First-principles data

Experiment gives MnFe2O4 (Fd-3m) a saturation moment per atom of 0.714 μB (spinel). jacobsite (Mn ferrite) was studied in r2SCAN+U, where its net moment equals 0.71 μB/atom.
Within r2SCAN with independent particles and HSE06's gap, at 589 nm, Ca2AuO3 (C2/m) is found to have a birefringence at 589 nm, if that lies below the direct gap of 1.583 and a refractive index at 589 nm, if that lies below the direct gap of 3.01.
ganomalite-type Ca2Pb3Si3O11 was studied in r2SCAN meta-GGA, where its bulk modulus equals 48 GPa.
Ga2GeTe (Pmn21) was studied in r2SCAN+rVV10, where its calculated band gap equals 0.17 eV.
Os2AgB3 (P-3m1) was studied in r2SCAN+rVV10, where its net moment equals 0.00 μB/atom.
Within AMSET without the carriers' screening of phonons (r2SCAN's bands fitted to HSE06's, with spin-orbit coupling), Ag3AuIn2Ga2Te8 (P-4) is found to have a mobility of holes at 900 K by AMSET of 30 cm²/(V s), a peak power factor with holes at 900 K by AMSET of 16.7 μW/(cm K²), a Seebeck coefficient with 10¹⁹ holes per cm³ at 900 K by AMSET of 397 μV/K, a peak figure of merit with holes at 900 K for an assumed lattice of 0.97, a mobility of holes at 900 K by AMSET along the second-best axis of 29 cm²/(V s) and a rate at which polar phonons scatter holes in the pure crystal at 900 K of 95.5 per ps.
Within r2SCAN meta-GGA, CoSbTe (P213) is found to have a volume of 20.3 Å³/atom.
ZnGa2GeN4 (I-42m) (temperature: 300, grain: 20) was studied in r2SCAN meta-GGA, where its lattice thermal conductivity along c at 300 K by the Boltzmann equation in r2SCAN equals 91.95 W/(m K).
BaCa2Sn3Te3O18 (P312) (temperature: 300) was studied in Boltzmann equation in PET-MAD, on a structure that the potential relaxed and DFT didn't, where its mean lattice thermal conductivity at 300 K by the Boltzmann equation in a learned potential equals 6.23 W/(m K), its lattice thermal conductivity in its best direction at 300 K by the Boltzmann equation in a learned potential equals 8.19 W/(m K), its lattice thermal conductivity in its worst direction at 300 K by the Boltzmann equation in a learned potential equals 2.30 W/(m K), its ratio of the best direction's lattice thermal conductivity to the worst's at 300 K by the Boltzmann equation in a learned potential equals 3.56, its mean lattice thermal conductivity with one isotope of each element at 300 K by the Boltzmann equation in a learned potential equals 6.36 W/(m K) and its mean width of the phonons, as a share of their frequency, at 300 K by the Boltzmann equation in a learned potential equals 0.94 %.
Within r2SCAN, static, by perturbation theory, LiGaSiSe4 (I-4) is found to have a largest static d for like polarisations of 31.76 pm/V and a powder-averaged static d of 23.25 pm/V.
Within Boltzmann transport at a constant relaxation time (r2SCAN's bands fitted to HSE06's, without spin-orbit coupling), La3Au3Bi2Sb2 (I213) (temperature: 900, bands: hse06, doping: 20) is found to have a Seebeck coefficient with 10²⁰ electrons per cm³ at 900 K from the bands alone of -242 μV/K, a conductivity mass with 10²⁰ electrons per cm³ at 900 K of 0.37 mₑ, a complexity factor with 10²⁰ electrons per cm³ at 900 K of 4.4, a peak power factor with electrons at 900 K for 10 fs of 53.5 μW/(cm K²), a peak power factor with electrons at 900 K for 10 fs along the best axis of 53.5 μW/(cm K²) and a ratio of the best axis's peak power factor with electrons at 900 K to the worst axis's at that doping of 1.0.
Within HSE06 hybrid DFT, K2NiF4-type barium orthostannate is found to have a calculated band gap of 4.37 eV.
Ge2TeI2 (R-3m) was studied in r2SCAN meta-GGA, where its density equals 5.27 g/cm³, its energy above competing phases equals 43 meV/atom and its cohesive energy equals 2.68 eV/atom.
Within DD-r2SCANH with spin-orbit coupling, CaSbS2F (Pca21) is found to have an excess of the least direct gap over the band gap by DD-r2SCANH of 0.03 eV.
Within r2SCAN meta-GGA, sillenite Bi12TiO20 is found to have an energy of formation of -1.49 eV/atom.
Cs2Te2S (Cc) was studied in DD-r2SCANH with spin-orbit coupling, where its calculated band gap equals 1.79 eV.
Within DFT (PBEsol), BaPt5Si (P4/mmm) is found to have a shear modulus of 42 GPa and a Young's modulus of 115 GPa.
Sr3Rh (C2/m) was studied in r2SCAN meta-GGA, where its phonon-limited resistivity at 300 K equals 22.2 μΩ cm.
Within r2SCAN meta-GGA, NiCuBe6 (Fm-3m) is found to have a bulk modulus of 150 GPa.
Within r2SCAN meta-GGA, MgIr2S4 (Fd-3m) is found to have a net moment of 0.00 μB/atom.
Zr3TiTa16N24(11-20) (P312) was studied in r2SCAN meta-GGA, where its surface energy equals 2.42 J/m2.
Within r2SCAN's bands fitted to HSE06's (with spin-orbit coupling), ordered Mg0.5Hg0.5As4 (P21) (temperature: 600, bands: hse06, carriers: electrons, doping: 19) is found to have a band gap of the bands used, in HSE06 with spin-orbit coupling of 0.69 eV.
LiTaSe2 (R-3m) was studied in HSE06 hybrid DFT, where its energy of formation equals -1.14 eV/atom.
Within G0W0@r2SCAN (with r2SCAN's spin-orbit coupling added), 1T-germanium(IV) sulfide is found to have a calculated least direct gap by G0W0 with spin-orbit coupling of 2.13 eV and a calculated excess of the least direct gap over the band gap by G0W0 with spin-orbit coupling of 0.62 eV.
Within r2SCAN+rVV10, Ca2SnSiO4I2 (P-1) is found to have a density of 4.45 g/cm³ and a cohesive energy of 5.19 eV/atom.
Within r2SCAN+rVV10 with independent particles and HSE06's gap, where absorption reaches 1 per μm, In3Ga9O17 (P63/mmc) (remark: by direct transitions alone, 0.49 eV above the indirect gap) is found to have a photon energy at which absorption reaches 1 per μm of 2.97 eV.
Within r2SCAN meta-GGA, YScTi2B8 (P6/mmm) is found to have an energy of formation of -0.93 eV/atom.
Within r2SCAN meta-GGA, CaMg5Pd (Cmcm) is found to have a density of 2.80 g/cm³, an energy above competing phases of 18 meV/atom, a cohesive energy of 2.38 eV/atom and a states at Fermi level of 0.40 per eV per atom.
TiMn2B4 (Immm) was studied in r2SCAN meta-GGA, where its volume equals 8.5 Å³/atom.
Experimentally, GeO2 (P42/mnm) has a volume of 9.22 Å³/atom (diffraction). GeO2 (I-43m) was studied in HSE06 hybrid DFT, where its volume equals 20.6 Å³/atom.
Within r2SCAN meta-GGA, CaAgI3 (R-3) is found to have an energy of formation of -1.20 eV/atom.
Ti3TcZn (I4mm) was studied in r2SCAN meta-GGA, where its energy of formation equals -0.35 eV/atom.